Simulation summary

Sr2As [I4/mmm] by r2SCAN+rVV10 -> volume 32.3 Å³ per atom
CaY2O4 [Fd-3m] by DFT (r2SCAN) -> volume 15.8 Å³ per atom
Fe4GaB4 [Immm] by DFT (r2SCAN) -> volume 8.7 Å³ per atom
CsCuTeO3 [C2/m] by DFT (r2SCAN) -> volume 21.6 Å³ per atom
Li7Ag2As3 [Imm2] by hybrid DFT (HSE06) -> volume 15.0 Å³ per atom
ordered Cd0.5Zn0.5SiAs2 [I-4] by r2SCAN+rVV10 -> volume 22.4 Å³ per atom
SrZnSbAs [P4/nmm] by DFT (r2SCAN) -> volume 25.3 Å³ per atom
BaCO3 [R3m] by optB86b-vdW -> volume 14.6 Å³ per atom; vs expt.: BaCO3 (Pnma): volume 15.23 Å³/atom (298 K, diffraction)